At the SevenNet-l3i5 (machine-learned potential) level, AgCu5Sn2 [Amm2] shows a volume of 15.3 Å³/atom.
According to DFT-PBE, LiMgPdHg [F-43m] has a volume of 17.4 Å³/atom.
At the DFT-r2SCAN level, Sn3Se2Te [P-3m1] shows a volume of 28.9 Å³/atom.
At the Tersoff (force field) level, SiO2 [Pccn] (+0.8% (100) biaxial strain) shows a volume of 14.8 Å³/atom. When unstrained SiO2 (P3221) is measured, the volume is 12.55 Å³/atom (diffraction).
According to PET-OMAD-S (machine-learned potential), ordered BaZr0.5Ti0.5O3 [P4/mmm] (+2.4% axial strain in the [100] direction) has a volume of 13.7 Å³/atom.
According to PBE+SOC, rock-salt RbBr has a volume of 43.1 Å³/atom. In experiments on it, the volume is 40.65 Å³/atom (diffraction).
According to PET-OMat-S (machine-learned potential), Cu2O [Pn-3m] has a volume of 13.1 Å³/atom. Measurements on it find a volume of 12.96 Å³/atom (diffraction).
According to EAM (force field), Ag8Cu7Al [P3m1] (-1.5% uniaxial strain along [11-20]) has a volume of 15.1 Å³/atom.
According to DFT-PBE, ordered GaTe0.5S0.5 [R-3m] has a volume of 22.6 Å³/atom.
According to DFT (LDA), Sc2Ge2Se5 [P-3m1] has a volume of 22.2 Å³/atom.
At the MACE-MPA-0 (machine-learned potential) level, TaMn2 [P63/mmc] (-2% biaxial strain in the (10-10) plane) shows a volume of 12.8 Å³/atom. Experiment gives unstrained TaMn2 (P63/mmc) a volume of 13.26 Å³/atom (diffraction).
At the DFT-PBEsol level, Y2Sc2InN5 [R3m] shows a volume of 12.7 Å³/atom.
According to DFT-PBEsol, Cd3SeTe2 [P3m1] (ordered P3m1 structure with 33% unlike-atom pairs) has a volume of 31.9 Å³/atom.
At the DFT-PBE level, LiAlO2 [R-3m] shows a volume of 10.0 Å³/atom. In experiments on LiAlO2 (P41212), the volume is 10.43 Å³/atom (345 K, diffraction).
According to MACE-MPA-0+D3(BJ) (machine-learned potential), ZrSiSe [P4/nmm] has a volume of 17.8 Å³/atom. As measured, ZrSiSe (P4/nmm) has a volume of 18.30 Å³/atom (diffraction).
At the DFT (LDA) level, ordered Ba0.5Sr0.5F2 [P4/nmm] (+1% (001) biaxial strain) shows a volume of 16.8 Å³/atom.
According to DFT-PBEsol, ordered In0.5Ga0.5As [Aem2] (-1% axial strain in the [001] direction) has a volume of 25.4 Å³/atom.
According to DFT-PBE, KInF4 [I4/mcm] has a volume of 15.1 Å³/atom.
According to DFT-PBE, SnSi5 [Amm2] has a volume of 22.6 Å³/atom.
At the GFN1-xTB (tight binding) level, WMoS4 [R3m] (+1.5% uniaxial strain along [1-100]) (remark: doubtful: it relaxed to a cell whose proportions differ from the given one's by over 8%) shows a volume of 17.3 Å³/atom.
According to SevenNet-l3i5 (machine-learned potential), Gd2AuSn4 [P-4m2] (+2.4% axial strain in the [100] direction) has a volume of 27.2 Å³/atom.
According to DFT (LDA), ZrVSi2 [Pmmm] has a volume of 14.7 Å³/atom.
At the SevenNet-0 (machine-learned potential) level, anhydrite II (CaSO4) shows a volume of 13.2 Å³/atom. When CaSO4 (Cmcm) is measured, the volume is 12.73 Å³/atom (diffraction).
At the SevenNet-l3i5 (machine-learned potential) level, Mg2CaHgSe4 [R3m] shows a volume of 23.4 Å³/atom.
At the DFT-PBE level, AuZn3 [Pm-3m] shows a volume of 15.5 Å³/atom. Measurements on AuZn3 (Pm-3n) find a volume of 15.43 Å³/atom (diffraction).
At the PBE+D3(BJ) level, In3GaSe4 [P3m1] (-1% uniaxial strain along [11-20]) shows a volume of 28.1 Å³/atom.
According to EAM (force field), 4H-Cu [P6_3/mmc] has a volume of 11.8 Å³/atom. As measured, Cu (Fm-3m) has a volume of 11.81 Å³/atom (diffraction).
According to DFT-PBEsol, AgLi5AlSn [R3m] (-0.8% uniaxial strain along [0001]) has a volume of 16.5 Å³/atom.
At the MACE-MPA-0 (machine-learned potential) level, SnSi4 [R3m] (-0.75% biaxial strain in the (0001) plane) shows a volume of 23.0 Å³/atom.
According to DFT-r2SCAN, TlBiS2 [R-3m] (pressure: 1 GPa) has a volume of 26.7 Å³/atom. Experiment gives TlBiS2 (R-3m) at ambient pressure a volume of 26.59 Å³/atom (295 K, diffraction).
According to PET-OMat-S (machine-learned potential), Co2IrNiAs2 [P-62m] has a volume of 13.1 Å³/atom.
At the PBE+D3(BJ) level, Sn3S4Se2 [P-3m1] shows a volume of 23.5 Å³/atom.